LiAsBr4 (space group C2/m, monoclinic) | PBEsol+D3 | B_0: 25 GPa
ZrNi6Ge3Si3 (space group P-6m2, hexagonal) | PET-OMat-S (machine-learned potential) | B_0: 153 GPa
hcp platinum (space group P63/mmc, hexagonal) | EAM (force field) | B_0: 269 GPa; vs observed: Pt (Fm-3m): bulk modulus 278 GPa
In6PAs4Sb (space group Pm, monoclinic) | PET-OMAD-S+D3(BJ) (machine-learned potential) | B_0: 57 GPa
Pd6GeSi2 (space group P-6) | SevenNet-0 (machine-learned potential) | B_0: 155 GPa
NbAs (space group I41md), on the lattice of NbP | r²SCAN | B_0: 255 GPa; vs observed: NbAs (tetragonal, I41md): bulk modulus 180 GPa (high-pressure XRD)
germanium carbide (space group P3m1, trigonal) | PET-MAD-S 1.6+D3(BJ) (machine-learned potential) | B_0: 184 GPa
WC-type hafnium monosulfide (space group P-6m2, hexagonal) | PET-MAD-S 1.6 (machine-learned potential) | B_0: 147 GPa
Mg2TiSiO6 (space group Cm, monoclinic) | rigid-ion Morse (force field) | B_0: 123 GPa
B2 ZrRu (space group Pm-3m) | r²SCAN | B_0: 193 GPa
indium aluminum oxide InAlO3 (space group R3m, rhombohedral), in the GaAlO3 lattice | SevenNet-0 (machine-learned potential) | B_0: 306 GPa
Zn2GeSiN4 (space group Pc, monoclinic) | SevenNet-0 (machine-learned potential) | B_0: 176 GPa